Hg2TaAsO6 (#149) / r²SCAN / theoretical E_g (direct): 1.92 eV
Lu2ZrSeS4 (Cm) / r²SCAN / volume per atom: 24.9 Å3/atom
Y2RuZn3 (R-3m), compare: mixture / GGA-PBEsol / PBEsol equilibrium volume: 17.65 Å3/atom / E_form at the PBEsol level: -0.388 eV/atom
Na3LiBe4F12 (Ia-3) / r2SCAN+rVV10 / theoretical bandgap: 8.81 eV
CrVSCl3 (C2/c) / r2SCAN+U+rVV10 / volume per atom: 19.4 Å3/atom
Ti3BeC (#221) / r²SCAN / K_0: 160 GPa
Li7Rh7B4 (#65) / a learned potential, harmonic, on a structure that the potential relaxed and DFT didn't / frequency of the softest zone-centre optic mode with a machine-learning interatomic potential (negative when imaginary): 74 cm-1 / highest zone-centre mode wavenumber from an ML force field neglecting LO/TO splitting: 638 cm-1 / lowest cell-doubling zone-boundary phonon frequency (MLIP, imaginary modes shown as negative): -16 cm-1 / frequency of the most unstable phonon mode with a machine-learned interatomic potential (negative, or 0 if all modes are stable): -16 cm-1 / highest phonon wavenumber calculated with a machine-learning force field: 676 cm-1
PrCo4B4 (#86) / GGA-PBE / K_0: 210 GPa
silver bismuth tungstate (#82) / HSE / heat of formation: -1.69 eV/atom
CuAlSi2P4 (#82) / r2SCAN+rVV10 / volume per atom: 18.3 Å3/atom
Na3PtSb (#198) / r²SCAN / magnetization M: 0.00 μ_B/atom
CuC2S2 (#191) / r2SCAN+rVV10 / volume per atom: 15.4 Å3/atom
SiPN3 (#9), compare: mixture / LDA against the same mixture / LDA energy relative to the mixture of competing phases: 11 meV atom⁻¹
CaU3O10 (P-1) / r²SCAN / shear elastic modulus: 40 GPa / elastic modulus (E): 104 GPa
Ca2Co2O5 (Ima2) / r2SCAN+U / spin polarisation of the current along its most favourable direction: 0.0 % / maximum altermagnetic spin splitting: 0.00 eV / mean altermagnetic spin-splitting energy ⟨ΔE⟩: 0.000 eV / E(lowest non-altermagnetic order) − E(lowest altermagnetic order): -120.6 meV per magnetic atom
Na2La2V3O10 (#139) / r2SCAN+U / maximum local magnetic moment: 0.74 μ_B / magnetisation μ_0M: 0.00 T / energetic preference for ferromagnetism over the lowest-lying alternative ordering: -55 meV per magnetic atom
CoFe2CrO6 (#146) / HSE / magnetization M: 0.70 μ_B/atom
CrTaF8 (C2/c) / r2SCAN+U / volume per atom: 17.4 Å3/atom
Ca4MgO5 (#166) / r²SCAN / volume per atom: 12.9 Å3/atom
Sr3Fe3O8 (#8), double counting: following, kelvin: 600 / PBEsol+DMFT at 600 K, paramagnetic / theoretical energy gap of the paramagnetic state from dynamical mean-field theory: 0.5 eV / largest dynamically screened local magnetic moment along a single axis in the paramagnetic phase (DMFT): 4.5 μ_B / maximum DMFT instantaneous local moment √⟨m_z²⟩: 4.59 μ_B
UIn3 (Pm-3m) / r²SCAN / volume per atom: 24.8 Å3/atom [lab value: volume = 24.35 Å³/atom (diffraction)]
potassium bifluoride (#5) / HSE / theoretical bandgap: 9.30 eV
Ni3Fe2GeO8 (R-3m) / r2SCAN+U / volume per atom: 10.2 Å3/atom
Ba3Ti3O8 (#164) / r²SCAN / mass density: 5.22 g/cm3 / energy relative to competing phases: 71 meV atom⁻¹ / cohesive energy of the solid: 6.26 eV/atom
CsCr5Te8 (#12) / GGA-PBE / heat of formation: -0.33 eV/atom
NaHfF5 (Fmm2) / HSE / theoretical bandgap: 8.13 eV
Cs2NiSe6 (C2/m) / HSE / theoretical E_g (direct): 1.40 eV
Ni2Mn3O8 (#12) / r2SCAN+U / magnetization M: 0.38 μ_B/atom
KLaMg4As4 (#15) / r²SCAN / mass density: 3.81 g/cm3 / cohesive energy of the solid: 3.35 eV/atom
Ti2B2N (#166) / GGA-PBE / mass density: 4.86 g/cm3 / energy relative to competing phases: 13 meV atom⁻¹ / cohesive energy of the solid: 6.98 eV/atom / density of states at the Fermi level: 0.21 per eV per atom
AgAl3Te5 (#8) / HSE / theoretical bandgap: 1.40 eV
CsK2Au3Sb2 (#166) / DD-RSH-CAM with spin-orbit coupling / theoretical bandgap: 1.48 eV